Sc3Ga2N5 in C2/m, (001) surface, 14.8 Å film
functional: DFT-PBEsol
mean NN distance: 2.053 Å
slab thickness d between the centres of the outermost atoms: 13.76 Å
shortest nearest-neighbor distance: 1.921 Å

rock-salt PbSe in Fm-3m, (001) surface, 9.3 Å film
functional: DFT-PBE
mean NN distance: 3.012 Å
slab thickness d between the centres of the outermost atoms: 6.098 Å
shortest nearest-neighbor distance: 2.975 Å

Ta₂CuPtAl₄ in Cmmm, orthorhombic
functional: EAM (force field)
remark: doubtful: it relaxed to a cell whose proportions differ from the given one's by over 8%
V/N: 16.1 A^3/atom

CaCdCl4 in C2/m, sheet, 1 layer
functional: PBE+D3(BJ)
mean NN distance: 2.679 Å
separation of the outermost nuclei along the surface normal: 2.918 Å
lattice parameter a: 3.963 Å
length of lattice vector b: 6.816 Å

FePtGa₂(110) surface in P4/mmm, tetragonal, 10.5 Å film
functional: PW91
remark: doubtful: it includes the strain energy of another functional's geometry
specific surface energy: 1.09 J m-2

AgCl(101̄0) surface in P6₃mc, hexagonal, 10.9 Å film
functional: SevenNet-l3i5 (machine-learned potential)
specific surface energy: 0.10 J m-2

PtNiCu₆ in P4/mmm, tetragonal, Zn substitutional on Ni, 1 in 4
functional: DFT-PBE
DOS near EF (about ±0.4 eV): 0.417 states/eV per atom

Ti₄NbN₅ in R3̄m, rhombohedral, neutral N-site vacancy (site 1 of 3), 40-atom cell, from the pure elements
functional: DFT-r2SCAN
remark: doubtful: it includes the strain energy of another functional's geometry
E_f: 2.15 eV

ZrNbBSi(112̄0) surface in R3m, rhombohedral, 5.1 Å film
functional: RPBE
remark: doubtful: it includes the strain energy of another functional's geometry
specific surface energy: 2.14 J m-2

tolbachite (CuCl2) in C2/m
functional: r²SCAN+D3(BJ)
remark: doubtful: a missing or small moment may come from starting with too little spin, or none
calculated band gap: 0.00 eV

Sr₂ZnMoO₆ in I4/m, tetragonal, W substitutional on Mo, 1 in 4
functional: optB88-vdW
calculated largest energy gap near the Fermi level: 2.310 eV
calculated energy gap between occupied and unoccupied states: 2.310 eV
experiment: undoped Sr2ZnMoO6 (I4/m): band gap = 2.7 eV (powder, diffuse reflectance)

MoN in P6₃/mmc, hexagonal, C substitutional on N, 1 in 16
functional: DFT-PBEsol
energy of substitution: 0.48 eV